Calculated properties

Compound	Symmetry	System	Theory	Atomic volume [Å³/atom]	measured
ScGeSbS4	R3m, no. 160	-	r²SCAN+rVV10	22.5	-
Mg2Pb3S4Se	Imm2, no. 44	-	hybrid DFT (HSE06)	30.7	-
Ga2Y3N5	C2/m	-	DFT (r2SCAN)	13.2	-
SnGe2C3Si2	P1	+2.4% biaxial strain in the (001) plane	DFT (r2SCAN)	14.7	-
C8H2Cl4O4	C2/m, no. 12	under 1.5 GPa pressure	BEEF-vdW	14.1	-
L10 CoPt	P4/mmm, no. 123	-	DFT (r2SCAN)	13.3	volume 13.34 Å³/atom (diffraction)
SiBiSe3	R-3, no. 148	-	DFT-LDA	25.7	-
Cr2VNb2N5	P1, no. 1	P1 site ordering	MACE-MPA-0 (machine-learned potential)	9.6	-